First-principles data

formula	space group	system	theory	volume [Å³ per atom]	measured
WReSe<sub>4</sub>	P-6m2	-	PBE+D3(BJ)	19.6	-
MgAu<sub>2</sub>Al	P6<sub>3</sub>/mmc	under uniaxial strain of -3% in the [0001] direction	EAM (force field)	19.1	-
In<sub>4</sub>P<sub>3</sub>As	Cm	-	PET-OMat-S (machine-learned potential)	27.2	-
VNbCB	R3m	-	PET-MAD-S 1.6 (machine-learned potential)	10.6	-
Al2B2N3Sb	Amm2	at 4 GPa	PBEsol	13.5	-
β-quartz SiO<sub>2</sub>	-	+1% (11-20) biaxial strain	PBE	14.4	unstrained SiO2 (P6222): volume 13.23 Å³/atom (diffraction)
Ge<sub>2</sub>Si<sub>2</sub>C	R3m	-3% (0001) biaxial strain	MACE-MPA-0 (machine-learned potential)	16.7	-
NaSr2AsCl2	P-6m2	-	PBE	30.4	-
SnSiO4	Cmmm	-1.6% biaxial strain in the (100) plane	CHGNet 0.3.0+D3(BJ) (machine-learned potential)	9.8	-
VP<sub>2</sub>	C2/m	-	SevenNet-0 (machine-learned potential)	13.7	-
CsTlF3	Fm-3m	+1.6% biaxial strain in the (110) plane	PET-OMAD-S (machine-learned potential)	21.9	-
Ti<sub>8</sub>CN<sub>3</sub>	C222	+2.4% (001) biaxial strain	LDA	12.6	-
Co<sub>2</sub>MoVSb<sub>4</sub>	P-6m2	-	LDA	17.4	-
Fe<sub>2</sub>Co<sub>3</sub>Ag<sub>3</sub>	P4mm	-	EAM (force field)	13.7	-
NaCl-type InTe	-	-	r2SCAN+D3(BJ)	29.6	volume 29.22 Å³/atom (diffraction)
Hf<sub>2</sub>SnSiO<sub>8</sub>	I-4m2	+3% (001) biaxial strain	LDA	12.1	-
Sr<sub>3</sub>ZrRuO<sub>7</sub>	I4mm	-	PBEsol	13.8	-
TiC	P6<sub>3</sub>/mmc	under an applied pressure of 10 GPa	PET-MAD-S 1.6 (machine-learned potential)	9.7	TiC (Fm-3m) at ambient pressure: volume 10.13 Å³/atom (diffraction)
GaAl<sub>2</sub>BN<sub>4</sub>	Cm	-	PBE	9.7	-
AlGa2N3	P3m1	-	PET-OMat-S (machine-learned potential)	11.4	-
Al<sub>3</sub>V<sub>3</sub>N<sub>8</sub>	P-6	-	LDA	12.2	-
HfZr	P-6m2	at 4.5 GPa	PBE	22.0	-
GaSc<sub>3</sub>N<sub>4</sub>	Pmm2	-	MACE-MPA-0 (machine-learned potential)	12.9	-
AlP	R-3m	-	GFN1-xTB (tight binding)	22.8	-